Simulation summary

[GGA-PBE] Mn2AlNbS6 (space group R3): density = 3.867 g/cm³, mean distance to the nearest neighbour = 2.408 Å, lattice constant a = 5.982 Å, lattice constant c = 17.55 Å, mean distance from the Mn site to its first shell of neighbours = 2.476 Å
[rSCAN] SnCdS2, 2D slab, constrained to the SnCdSe2 lattice (remark: doubtful): ionization potential = 6.06 eV
[GGA-PBEsol] lithium bismuthate (space group #167): elastic constant C33 = 165.8 GPa, elastic constant C44 = 78.86 GPa
[PET-OMAD-S (machine-learned potential)] TaW2 (space group #139): shear modulus (Hill average) = 94.71 GPa, Young's modulus (Hill average) = 252.3 GPa, elastic constant C11 = 379.2 GPa, elastic constant C12 = 192.1 GPa, elastic constant C13 = 189.0 GPa, elastic constant C33 = 358.2 GPa
[GFN1-xTB (tight binding)] NbWS3Se (space group #156) (remark: doubtful: it relaxed to a cell whose proportions differ from the given one's by over 8%; without LO-TO splitting): highest zone-center phonon frequency = 407 cm⁻¹
[r²SCAN+D3(BJ)-ATM] sulphur (space group #152): hole mass (harmonic mean over directions) = 0.897 m_e, shear modulus (Hill average) = 8.24 GPa, Young's modulus (Hill average) = 21.09 GPa, elastic constant C11 = 13.26 GPa, elastic constant C12 = 5.29 GPa [lab value: S (Fddd): Young's modulus = 19.5 GPa; S (orthorhombic, Fddd): shear modulus = 5.3 GPa (single crystal, 298 K, isotropic aggregate value)]
[DFT-LDA] InAlP2 (space group #160), +1.2% [11-20] uniaxial strain: calculated band gap = 1.01 eV [lab value: Al0.5In0.5P (alloy, F-43m): smallest direct gap = 2.61 eV (film, 6e+17 carriers per cm³, p-type cladding layer in laser structure, photoreflectance)]
[r²SCAN] Cu2AuBi (space group #216): formation energy = 0.34 eV per atom
[PBE+D3(BJ)] HfZrVSe6 (space group #156): density of states within about 0.2 eV of the Fermi level = 0.321 states/eV per atom, spin polarisation near the Fermi level = 57.87 %, largest spin moment on one atom = 1.279 μB
[PET-OMat-S (machine-learned potential)] CoCu (space group #25): shear modulus (Hill average) = 65.71 GPa, Young's modulus (Hill average) = 174.6 GPa, Poisson's ratio (Hill average) = 0.329, longitudinal speed of sound in a polycrystal = 5.357 km/s, transverse speed of sound in a polycrystal = 2.707 km/s, elastic Debye temperature = 402.1 K
[WC] SnBi (space group #119): density of states within about 0.2 eV of the Fermi level = 0.534 states/eV per atom, mean Fermi velocity = 10.75 10⁵ m/s
[HSE] MgZn2O3 (space group P3m1), P3m1 order with 17% unlike pairs (remark: doubtful: it includes the strain energy of another functional's geometry): energy relative to the P63mc order = 2.096 meV/atom
[r²SCAN] TaNbO5 (space group #11): formation energy = -2.98 eV per atom
[GGA-PBEsol] HgZn2In (space group F-43m): volume = 19.8 Å³ per atom
[GGA-PBEsol] InGaAsSb (space group #160), -0.75% [11-20] uniaxial strain: mean transverse strain = 0.203 %
[EAM (force field)] omega-titanium: volume = 17.5 Å³ per atom [lab value: Ti (P63/mmc): volume = 17.66 Å³/atom (diffraction)]